Simulation summary

PBEsol+SOC predicts that FrRuF6 (space group R-3m) has a total magnetic moment per atom of 0.37 μ_B/atom.
DFT-PBEsol gives Pb4SSe2Te (space group R3m) a directionally averaged hole effective mass (harmonic mean) of 0.576 m_0.
OFR2 gives orthorhombic intermetallic WPd$_{2}$ (space group Immm) an E$_{f}$ of -0.08 eV/atom.
DFT-PBEsol gives monoclinic Na$_{2}$YScSe$_{3}$S (space group Pm) (remark: doubtful) a CBM effective mass of 0.59 m_0.
hybrid DFT (HSE06) gives tetragonal intermetallic W$_{2}$Co$_{6}$Al$_{3}$Cu (space group I4mm) a theoretical band gap E$_{g}$ of 0.00 eV.
As measured, unstrained Ni3In (P63/mmc) has a band gap of 0 eV (a metal, no gap). r2SCAN+rVV10 gives L12 Ni$_{3}$In ([001] axis strained by +2.4%, remaining dimensions unchanged) a theoretical band gap E$_{g}$ of 0.00 eV.
When BaSi2 (orthorhombic, Pnma) is measured, the highest zone-centre phonon is 486 cm⁻¹ (film, Raman microscopy). DFT (r2SCAN) predicts that trigonal barium disilicide (+1.2% [0001] uniaxial strain) (remark: without LO-TO splitting) has a top zone-centre optical mode of 402 cm^-1.
DFT (LDA) predicts that tetragonal Al$_{4}$GeAs$_{2}$Se (space group I-42m) (remark: doubtful: it includes the strain energy of another functional's geometry) has an E$_{f}$ of -0.40 eV/atom.
DFT (LDA) predicts that rhombohedral LiGeNO (space group R3m) has a theoretical band gap E$_{g}$ of 2.46 eV.
r2SCANh gives tetragonal magnesium boron nitride (space group P4/mmm) (+2% [001] uniaxial strain) a theoretical min. direct gap of 1.682 eV, an E$_{strain}$ of 3.476 meV/atom and a uniaxial stress (+ tensile, − compressive) of 5.402 GPa.
DFT (r2SCAN) predicts that trigonal intermetallic Rh$_{2}$In$_{2}$Sn (space group P-3m1) (+3% equibiaxial strain in (0001)) has an average DOS within approximately ±0.2 eV of the Fermi level of 0.458 states/eV per atom, an E$_{strain}$ of 25.09 meV/atom and a mean in-plane normal stress in the tension-positive convention of 6.702 GPa.
DFT (r2SCAN) gives rhombohedral intermetallic V$_{6}$Mo (space group R-3) a lowest zone-center optical phonon frequency (negative if imaginary) of 154.2 cm^-1.
DFT (LDA) gives orthorhombic Ag$_{2}$HgPbSe$_{2}$Te$_{2}$ (space group Fmm2) an average DOS within approximately ±0.2 eV of the Fermi level of 0.281 states/eV per atom.
DFT (r2SCAN) predicts that rhombohedral Ga$_{5}$Al$_{2}$As$_{4}$Sb$_{3}$ (space group R3m) (-1.5% equibiaxial strain in (10-10)) has an E$_{strain}$ of 4.841 meV/atom and a mean in-plane normal stress in the tension-positive convention of -2.090 GPa.
DFT (r2SCAN) predicts that CaCo2Si2 (space group I4/mmm) (remark: without LO-TO splitting) has a top zone-centre optical mode of 403 cm^-1.
PET-MAD-S 1.6 (machine-learned potential) predicts that tetragonal Rb$_{2}$Sc$_{2}$F$_{4}$BrCl$_{3}$ (space group I4mm) has an E$_{f}$ of -3.21 eV/atom.